DFT results

[HSE06+D3] CoCrF7 [C2/m]: magnetic moment per atom = 0.00 Bohr magnetons per atom
[r2SCAN] orthorhombic Ti2MoN4 [Cmcm]: volumetric mass density = 5.94 g/cc, cohesive energy = 6.03 eV/atom, N(EF) = 0.36 per eV per atom
[HSE06] GdBiO3 [P63/mmc]: calculated bandgap = 3.04 eV; vs experiment: GdBiO3 (fluorite-type cubic, Fm-3m): band gap = 2.25 eV (powder, UV-Vis diffuse reflectance)
[r2SCAN] tetragonal Ni5CuSbSe2 [I-4m2]: ΔEf = -0.15 eV/atom
[HSE06, with r2SCAN's spin-orbit correction] tetragonal Ga6AlAs7 [I-4m2]: calculated energy gap of the cell's light-absorbing material = 1.42 eV
[r2SCAN] orthorhombic ScGaN2 [Pnma]: volumetric mass density = 5.21 g/cc, energy relative to competing phases = 311 meV atom⁻¹, cohesive energy = 5.22 eV/atom
[r2SCAN] orthorhombic Cu4O [Pma2]: atomic volume = 12.1 Å3/atom
[r2SCAN] CaSn(CO3)2 [P21/c]: atomic volume = 12.7 Å3/atom
[r2SCAN fit to orders, Monte Carlo] Ni5Mn4Al6Ge3O24 [C2/m], transition: Néel: T_N from exchange constants fitted to spin-configuration energies = 71 K
[r2SCAN] rhombohedral Fe3Rh5Si2 [R-3m]: maximum local magnetic moment = 3.29 μ_B, μ_0M_s = 0.00 T, unsigned degree of spin polarisation at EF = 0.00 %, E(lowest non-FM order) − E(FM) = -26 meV per magnetic atom
[r2SCAN] tetragonal FeCu [P4/mmm]: magnetic moment per atom = 1.45 Bohr magnetons per atom; vs experiment: FeCu (alloy, Fm-3m): saturation moment per atom = 1.162 μB (0 K, saturation magnetization)
[r2SCAN] hexagonal Co3GaGe2 [P6/mmm]: magnetic moment per atom = 0.00 Bohr magnetons per atom
[r2SCAN+rVV10] In33As28S7 [R3]: atomic volume = 28.1 Å3/atom
[r2SCAN] cubic VRe2Mn [Fm-3m]: calculated bandgap = 0.00 eV
[r2SCAN] triclinic MnGeSi2N5 [P-1]: volumetric mass density = 4.20 g/cc, energy relative to competing phases = 41 meV atom⁻¹, cohesive energy = 5.29 eV/atom
[r2SCAN] orthorhombic NbMnAs [Pnma]: atomic volume = 15.0 Å3/atom
[r2SCAN+rVV10] Si2CO2 [P3]: calculated Eg (direct) = 1.57 eV
[r2SCAN] Mn4CoGe [Cmmm]: ΔEf = -0.16 eV/atom
[r2SCAN+rVV10] cubic Sc4C3 [I-43d]: magnetic moment per atom = 0.00 Bohr magnetons per atom
[r2SCAN+rVV10] rhombohedral Mg2Al2C2S(01-15) surface [R-3m]: ionization potential = 4.38 eV
[r2SCAN] cubic Mo3Fe2C [P4132]: ΔEf = 0.06 eV/atom
[r2SCAN] hexagonal Mn2CoGe2 [P-6m2]: atomic volume = 14.6 Å3/atom
[r2SCAN+U+rVV10] chlormanganokalite (potassium hexachloromanganate(II)), (11-20) surface: ionization potential = 5.46 eV
[r2SCAN] hexagonal MnCoGe [P63mc]: ΔEf = -0.18 eV/atom